crystal	symmetry	system	measured	method	result
B2 ScCu	Pm-3m	-	a = 3.256 Å (diffraction)	PBEsol	density 5.425 g/cm³; mean distance to the nearest neighbour 2.784 Å; lattice constant a 3.214 Å; mean distance from the Cu site to its 8 nearest neighbours 2.784 Å
alpha-PtO2	P-3m1	+3.6% biaxial strain in the (0001) plane	-	PBE+D3(BJ)	volume 12 Å³/atom
orthorhombic Mg₃Cu₅	C222	-	-	SCAN	density of states within about 0.2 eV of the Fermi level 0.303 states/eV per atom
CrBr₃ (chromium tribromide)	-	two-dimensional structure	-	r2SCAN	electron affinity 4.9 eV